Formula, Symmetry, Method, Volume per atom [Å^3/atom], observed
Ba3MnPdO5, C2/c, HSE06, 16.9, -
orthorhombic Fe5Se6, C222, r²SCAN, 23.9, -
rhombohedral ClCr2CuSe3, R-3m, r2SCAN+rVV10, 20.2, -
trigonal Cl16Ti6Y, P-3m1, r2SCAN+rVV10, 21.7, -
rhombohedral S2SmTl, R-3m, r2SCAN+rVV10, 26.9, -
cubic BaBiCs, F-43m, PBE, 56.0, -
tetragonal C2TaTi, I41/amd, r²SCAN, 10.6, -
K2RuSbO6, R-3, r²SCAN, 15.0, -
cubic AsFeSe, P213, r²SCAN, 16.7, -
tetragonal H5LiNi2Zr, P4/mmm, PBEsol, 7.5, -
tetragonal SbTeU2, P4/mmm, PBE, 26.3, -
AgHgSBr, Pmc21, r²SCAN, 27.4, AgHgSBr (Pmma): volume = 26.49 Å³/atom (diffraction)
CuAu-ordered In0.5Al0.5As, -, r²SCAN, 25.5, -
monoclinic LaOSbSe2, P2/c, r²SCAN, 25.4, -
tetragonal AsCoLi, P4/nmm, PBE, 14.3, -
hexagonal AlCdZn6, P-6m2, r²SCAN, 15.7, -
YAuO2, P63/mmc, r2SCANh, 16.4, -
orthorhombic CoFe5Ga2, Amm2, r²SCAN, 12.1, -
rhombohedral H4I3N3Sn, R3m, r²SCAN, 28.2, -
tetragonal C4Ta3Ti, I4/mmm, r²SCAN, 10.9, -
RbTaNiAs2, I-4m2, r2SCAN+rVV10, 22.9, -
triclinic Cs2N2SZn3, P1, r²SCAN, 25.6, -
trigonal FGd2H2N, P-3m1, r²SCAN, 11.4, -
tetragonal Cu2MgO4, I41/a, LDA, 9.2, -